| Formula | Space group | Case | experiment | Theory | Remark | Result |
|---|---|---|---|---|---|---|
| ordered Mg0.5Cd1.5InBi | Fmmm | - | - | r2SCAN | - | mean atomic volume 26.0 A^3/atom |
| Ca2GeI6 | R-3m | - | - | PET-OMAD-S+D3(BJ) (machine-learned potential) | - | Hill-averaged shear modulus GH 9.89 GPa; polycrystalline Young's modulus (Hill) 25.24 GPa; elastic modulus C11 35.43 GPa; elastic modulus C12 12.00 GPa; elastic modulus C13 11.43 GPa; elastic modulus C33 29.24 GPa |
| Li2ZnSi | F-43m | - | - | PBEsol on HSE06 bands + spin-orbit coupling | - | mean mobility of electrons over crystal directions at 300 K 259.2 cm² V⁻¹ s⁻¹; hole mobility at 300 K averaged over x, y and z 845.4 cm² V⁻¹ s⁻¹ |
| Mg3HgTe4 | P-43m | - | - | r2SCAN | - | length of lattice vector a 6.488 angstrom; theoretical density 4.765 g/cc; mean NN distance 2.802 angstrom; shortest bond length from Mg to its first coordination sphere 2.794 angstrom; largest Mg–ligand distance in the first coordination shell 2.794 angstrom |
| Zr2Ti3Al | R-3m | - | - | PBEsol | without LO-TO splitting | highest optical phonon frequency at Γ 371 cm⁻¹ |
| In2Al2NSb3 | P3m1 | - | - | PET-MAD-S 1.6 (machine-learned potential) | without LO-TO splitting | highest optical phonon frequency at Γ 527 cm⁻¹ |
| MnIr7 | Fm-3m | - | - | MS0 | not the ground state | net magnetic moment μ 0.36 μ_B/atom |
| β-trigermanium tetranitride | - | under 15 GPa | Ge3N4 (Fd-3m) at ambient pressure: highest zone-centre phonon 856 cm⁻¹ (powder, Raman spectroscopy) | r2SCAN+D3(BJ)-ATM | without LO-TO splitting | highest optical phonon frequency at Γ 999 cm⁻¹ |